Simulation summary

CsS2Sb (P21/c, monoclinic), r2SCAN+rVV10 optimized structure; HISS; computed least direct gap 3.11 eV
BaHo2ZnO5 (Pnma); HSE06+D3 (remark: of the electrons alone, at long wavelengths); refractive index 2.00; birefringence 0.0160
GaNTi2 MAX phase; OFR2; volume 12.7 Å³ per atom
magnesium tetraboride (Pnma, orthorhombic); revPBE; lattice constant a 5.507 Å; lattice constant b 4.416 Å; lattice constant c 7.478 Å; vs lab value: a = 5.464, b = 4.428, c = 7.472 Å (diffraction, on the paper's own axes)